[PET-OMat-S (machine-learned potential)] Ga4Pt3Y (P4/mmm): ΔH_f = -0.78 eV atom⁻¹
[RPA@r2SCAN] lithium bifluoride (LiHF2) (R-3m): ΔH_f = -2.40 eV atom⁻¹; vs experiment: formation enthalpy = -225.22 kcal/mol (298 K)
[PET-OMAD-S (machine-learned potential)] Sn4Si3C (P3m1): ΔH_f = 0.42 eV atom⁻¹
[PBEsol] SnSi5C6 (P31m): hole eff. mass (directional harmonic avg.) = 0.671 m_0, arithmetic mean of the Voigt and Reuss shear moduli = 161.6 GPa, Young's modulus (Voigt–Reuss–Hill average) = 384.2 GPa, c11 = 447.8 GPa, c12 = 108.0 GPa
[r2SCAN] Au2Ag2La (Immm): avg. distance from Ag to its 9 NNs = 3.001 angstrom
[r2SCAN] Ru2SrO6 (P-31m), +2.25% shear deformation between [1-100] and [0001] (remark: without LO-TO splitting): highest optical phonon frequency at Γ = 669 cm^-1; vs experiment: unstrained Ru2SrO6 (layered hexagonal, Ru honeycomb, P-31m): highest zone-centre phonon = 632.5 cm⁻¹ (powder, 300 K, polarized Raman)
[PET-MAD-S 1.6 (machine-learned potential)] WTa2CN2 (Amm2): arithmetic mean of the Voigt and Reuss shear moduli = 206.3 GPa, Young's modulus (Voigt–Reuss–Hill average) = 498.7 GPa, Poisson's ratio ν_H in the Hill approximation = 0.209, polycrystalline longitudinal sound velocity = 6.084 km s⁻¹, polycrystalline transverse sound velocity = 3.690 km s⁻¹, Debye temperature derived from elastic moduli = 550.9 K
[MACE-MPA-0 (machine-learned potential)] Zr3Sc (Pmm2) (remark: without LO-TO splitting): highest optical phonon frequency at Γ = 144 cm^-1
[r2SCAN+D3(BJ)-ATM] AgCuGe2N2O2 (Pm): ΔH_f = -0.59 eV atom⁻¹
[HSE06] zinc sulfide (ZnS) (R3m), (0001)-plane biaxial strain: +1.5%: out-of-plane strain normal to (0001) = -0.892 %
[PBEsol] CuIr3 (Pmmm): Poisson's ratio ν_H in the Hill approximation = 0.295, polycrystalline longitudinal sound velocity = 5.203 km s⁻¹, polycrystalline transverse sound velocity = 2.805 km s⁻¹, Debye temperature derived from elastic moduli = 391.7 K
[r2SCAN] PdAlSn (F-43m): D(E) averaged from about 0.4 eV below to about 0.4 eV above E_F = 0.306 states/eV per atom, highest zone-center phonon frequency of the computed cell = 236.5 cm^-1, enthalpy of mixing ΔH_mix from the Fm-3m end members PdAl2 and PdSn2 = -0.363 meV atom⁻¹